Ca3Ag4I10 in P-1, triclinic was studied in r2SCAN meta-GGA, where its shear modulus equals 5 GPa and its Young's modulus equals 13 GPa.
In5Pb2Te2 in P4/nmm, tetragonal was studied in r2SCAN, from the optical spectrum, where its conduction-electron plasma energy equals 4.75 eV.
Ca2Au5Zn5 in Pmmm, orthorhombic was studied in r2SCAN meta-GGA, where its ΔHf equals -0.49 eV per atom.
The (102) surface of MgSnP2 in I-42d was studied in r2SCAN+rVV10, where its E_surf equals 0.93 J/m2.
Within r2SCANh, ilmenite-type lithium niobate is found to have a ΔHf of -2.78 eV per atom. Experimentally, LiNbO3 (R3c) has a formation enthalpy of -1338 kJ/mol.
Within r2SCAN meta-GGA, IrPtGa3 in P-4c2, tetragonal is found to have a density of 12.49 g/cm^3, a decomposition energy (negative if stable) of 40 meV/atom, a cohesive energy (E_coh) of 4.82 eV per atom and an electronic density of states at the Fermi level N(EF) of 0.12 per eV per atom.
Within r2SCAN+rVV10, Sr2HfTe4 in Pbam is found to have a compression modulus of 39 GPa.
Within r2SCAN meta-GGA, InAlP2 in I212121, orthorhombic is found to have an average volume per atom of 22.9 Å³/atom.
Mo3Te2Se4 in C2/c, monoclinic was studied in r2SCAN+rVV10, where its shear modulus equals 31 GPa and its Young's modulus equals 75 GPa.
Pd3Si2(010) in P21/m, monoclinic was studied in r2SCAN meta-GGA, where its work function equals 4.83 eV.
Rb4Te3S3(11-2) in P1, triclinic was studied in r2SCAN+rVV10, where its E_surf equals 0.33 J/m2.
Mo7Tc in Im-3m (spin-orbit: if heavy) was studied in linear response in r2SCAN, where its total EPC strength equals 0.83.
BaMo3Te3 in P63/m, hexagonal was studied in r2SCAN+rVV10, where its total magnetic moment per atom equals 0.00 μB per atom.
ScNb5C6 in P4/mmm, tetragonal was studied in r2SCAN meta-GGA, where its ΔHf equals -0.68 eV per atom.
Within r2SCAN+rVV10, Mo2Te3Se in Pm, monoclinic is found to have a compression modulus of 40 GPa.
HgCd2ZnSb4 in P21, monoclinic (temperature: 600, bands: hse06, carriers: holes, doping: 19) was studied in AMSET without the carriers' screening of phonons (r2SCAN's bands fitted to HSE06's, with spin-orbit coupling), where its AMSET-calculated hole mobility μh at 600 K equals 176 cm²/(V s), its AMSET hole mobility along the second-best axis at 600 K equals 146 cm²/(V s), its polar optical phonon (POP) fraction of intrinsic hole scattering at 600 K equals 95 %, its Fröhlich scattering rate for holes in the pristine material at 600 K equals 35.2 per ps, its hole drift mobility μ computed using AMSET at a carrier density of 10¹⁹ cm⁻³ and 600 K equals 155 cm²/(V s) and its electrical conductivity σ computed with AMSET for 10¹⁹ cm⁻³ hole doping at 600 K equals 252 S/cm.
PtTiO4 in Cmmm, orthorhombic (temperature: 300) was studied in r2SCAN+U, where its r2SCAN+U Boltzmann-transport lattice thermal conductivity κl along the highest-κ direction at room temperature equals 48.27 W/m·K, its directionally averaged isotopically pure lattice thermal conductivity κ_lat at room temperature from the Boltzmann transport equation with r²SCAN+U equals 28.73 W/m·K, its four-phonon contribution to the total scattering rate of heat-carrying phonons at room temperature (BTE, r2SCAN+U) equals 6.6 %, its phonon mean free path at 50% cumulative lattice thermal conductivity at room temperature (BTE, r2SCAN+U) equals 55.1 nm, its BTE-calculated LTC along the a axis at room temperature using r2SCAN+U equals 18.33 W/m·K and its b-axis κL at room temperature from the phonon BTE with r2SCAN+U equals 18.91 W/m·K.
Within r2SCAN+rVV10, BeGa2GeN4 in Pc, monoclinic is found to have a shear modulus of 132 GPa and a Young's modulus of 327 GPa.
tantalum oxytrifluoride in I4/m, tetragonal was studied in r2SCAN+rVV10, where its shear modulus equals 41 GPa and its Young's modulus equals 95 GPa.
MgZn2BeTe4 in I-4, tetragonal was studied in r2SCAN meta-GGA, where its compression modulus equals 48 GPa.
Within r2SCAN+rVV10, the (110) surface of cubic antiperovskite Ca3GeO in Pm-3m is found to have a work function of 1.90 eV.
Within r2SCAN+rVV10, Cs3Rb6Tl3Re12Te29Se in R3, rhombohedral (temperature: 300) is found to have a c-axis lattice thermal conductivity at room temperature from the Boltzmann transport equation with r2SCAN of 0.20 W/m·K.
Mg4VO5 in P-3m1, trigonal was studied in harmonic phonons (r2SCAN+U, with PBEsol+U's Born charges), where its r2SCAN+U frequency of the lowest zone-center optical mode (imaginary reported as negative) equals 50 cm-1, its highest Γ-point phonon frequency without LO-TO splitting (r2SCAN+U) equals 712 cm-1, its lowest vibrational frequency among modes that double the unit cell (r2SCAN with Hubbard U, negative for an unstable mode) equals 24 cm-1, its largest imaginary phonon frequency (r2SCAN+U, reported as negative, 0 if none) equals 0 cm-1, its phonon ω_max (r2SCAN+U) equals 716 cm-1 and its r²SCAN+U mean phonon frequency ⟨ω⟩ equals 390 cm-1.
Within r2SCAN+rVV10, Cs2TlAs3P4 in Cc, monoclinic is found to have a pressure derivative of the average refractive index (dn/dP) of 153.14 10⁻³ per GPa, a maximum stress-optic coefficient of 183.6 per TPa, a highest AO figure of merit for longitudinal acoustic waves of 832.05 10⁻¹⁵ s³/kg and a max. Brillouin FOM (n⁷p²/ρv) of 5413.7 10⁻⁹ m² s/kg.
Within HSE06+D3, Ag2InGaTe4 in I-42m, tetragonal is found to have a total magnetic moment per atom of 0.00 μB per atom.
CoNi2 in Immm, orthorhombic was studied in OFR2, where its density equals 9.38 g/cm^3 and its electronic density of states at the Fermi level N(EF) equals 0.82 per eV per atom.
aluminium sulfide in I41/amd, tetragonal was studied in a fit to the RPA's screening (on r2SCAN's bands), where its range-separation parameter of the model dielectric function equals 1.28 Å⁻¹.
Within Boltzmann equation in r2SCAN, YAlF6 in R-3 (temperature: 300, grain: 20) is found to have an average lattice thermal conductivity at room temperature from the Boltzmann transport equation with r2SCAN of 2.00 W/m·K, a lattice thermal conductivity along the least conductive direction at room temperature (BTE, r2SCAN) of 1.77 W/m·K, a highest-to-lowest directional ratio of lattice thermal conductivity κl at room temperature obtained by solving the BTE with r2SCAN force constants of 1.39, a mean ratio of phonon line width to phonon frequency at room temperature (DFT-BTE, r2SCAN) of 4.10 %, an off-diagonal share of the lattice thermal conductivity at room temperature from r2SCAN Boltzmann transport of 18.00 % and a r2SCAN orientationally averaged lattice thermal conductivity κ_lat for 20 nm grains at room temperature of 1.6 W/m·K.
The (10-10) surface of ZnMoN2 in P63mc was studied in r2SCAN meta-GGA, where its ionization energy equals 3.70 eV.
The (001) surface of CuAl3Sb2Te2 in P-4m2 was studied in r2SCAN meta-GGA (remark: may be polar), where its E_surf equals 0.88 J/m2.
Within r2SCAN meta-GGA, olivine-type Mn2SiS4 in Pnma is found to have an average volume per atom of 19.7 Å³/atom. Measurements on Mn2SiS4 (Pnma) find a volume of 20.00 Å³/atom (diffraction).
SrAcGaTiO6(100) in F-43m, cubic was studied in r2SCAN meta-GGA (remark: may be polar), where its E_surf equals 1.51 J/m2.